Calculated properties

compound	space group	case	functional	remark	result	experiment
ordered Ga0.25Sc0.75N	No. 47	-	PET-OMat-S (machine-learned potential)	-	softest optical mode frequency at q = 0 (negative if unstable) 60.37 cm⁻¹	-
MoC2	No. 180	-	LDA	-	V/N 8.5 Å³ per atom	-
ZrCl4	No. 13	at a pressure of 4 GPa	HSE06@PBE	-	computed minimum vertical band gap 4.764 eV	-
CsSnI2Br	P4/mmm	+2.4% biaxial strain in the (001) plane, other dimensions held	MACE-MPA-0+D3(BJ) (machine-learned potential)	-	ΔE vs. the undeformed cell 7.287 meV per atom; mean in-plane stress (negative in compression) 1.031 GPa	-
AlCu	No. 187	under uniaxial strain of -1% in the [1-100] direction	EAM (force field)	-	softest optical mode frequency at q = 0 (negative if unstable) 157.6 cm⁻¹	-
ordered Hf0.5Ti0.5S2	No. 164	-	optB88-vdW	-	hole effective mass (harmonic mean over directions) 0.645 m0	-
Mg3HgZn2O6	No. 156	-	HSE03	-	computed electronic band gap 1.06 eV	-
rhombohedral LaAlO3	R-3c	-	r2SCAN	doubtful: it includes the strain energy of another functional's geometry	heat of formation -3.69 eV atom⁻¹	formation enthalpy -3588 kJ/mol for La2Al2O6 (298 K)
Cs2AgTaS4	Fddd	-	HSE06@PBE	-	computed electronic band gap 3.70 eV	-
CoZnO2	No. 156	P3m1 configuration, 50% heteroatomic pairs	MACE-MPA-0 (machine-learned potential)	-	V/N 12.4 Å³ per atom	-
TiV2Si2C5	No. 160	constrained to the TiMo2Si2C5 lattice	MS2	-	near-Fermi-level density of states (DOS, window half-width ≈ 0.2 eV) 0.364 states/eV per atom; spin polarization near the Fermi level 37.17 %; max. atomic spin moment m_s 0.298 Bohr magnetons	-
Al3As2Sb	No. 156	-	PET-OMat-S (machine-learned potential)	-	C44 30.28 GPa; isotropic Poisson ratio (VRH) 0.258; calculated Vickers hardness (empirical relation) 5.128 GPa; longitudinal sound velocity v_l (polycrystalline) 5.239 km/s; v_t (polycrystal) 2.990 km/s; elastic-constant Debye temperature T_D 335.3 K	-
antifluorite Li2O	-	-	PBEsol	-	density 2.058 g/cm³; average nearest-neighbor distance ⟨d_NN⟩ 1.986 Å; unit-cell edge length a 4.585 Å; ⟨d_NN⟩ (Li site, 4-fold coordination) 1.986 Å	density 2013 kg/m³ (298 K), a = 4.627 Å (diffraction)
Mn6SnGeC2	No. 123	under uniaxial strain of +2% in the [001] direction	PBE	-	V/N 11.5 Å³ per atom	-
KO4Cl	No. 216	at a pressure of 1.5 GPa	PBEsol	-	V/N 16.3 Å³ per atom	KO4Cl (F-43m) at ambient pressure: volume 17.37 Å³/atom (diffraction)
ordered In0.5Ga0.5Se	No. 160	under biaxial strain of +2% in the (0001) plane	PET-MAD-S 1.6+D3(BJ) (machine-learned potential)	-	ΔE vs. the undeformed cell 6.321 meV per atom; mean in-plane stress (negative in compression) 1.786 GPa	-